Computed values

| Crystal | Space group | Case | experimental value | Method | Remark | Result |
|---|---|---|---|---|---|---|
| Fe2C | Pnnm | +3% biaxial strain in the (100) plane, other dimensions held | - | DFT (LDA) | - | electronic density of states near the Fermi level (within about 0.2 eV) 0.788 states/eV per atom; spin polarization ratio near the Fermi energy -58.54 %; largest single-site spin moment (m_max) 1.848 μB |
| titanium niobium aluminum carbide TiNbAlC | P-6m2 | under biaxial strain of -0.8% in the (0001) plane | - | DFT (PBEsol) | - | mean atomic volume 13.8 Å^3/atom |
| Al3NP2 | P3m1 | under biaxial strain of +3% in the (0001) plane | - | B3LYP | - | calculated direct band gap 1.578 eV |
| zinc indium selenide ZnIn2Se4 | Aem2 | - | ZnIn2Se4 (I-4): volume 26.60 Å³/atom (diffraction) | MACE-MPA-0 (machine-learned potential) | - | mean atomic volume 28.5 Å^3/atom |
| potassium yttrium chromium oxide KYCrO3 | Imm2 | - | - | MACE-MPA-0 (machine-learned potential) | not the ground state | mean atomic volume 14.5 Å^3/atom |
| intermetallic MgY4ScOs2 | R-3m | at p = 1.5 GPa | - | DFT (PBE) | - | mean atomic volume 22.0 Å^3/atom |
| scandium bismuth indium oxide ScBi2InO6 | R-3 | - | - | MACE-MPA-0 (machine-learned potential) | - | bulk elastic modulus 91 GPa |
| TiSiO4 | Cmmm | - | - | DFT (PBE) | - | softest optical mode frequency at q = 0 (negative if unstable) -32.34 cm-1 |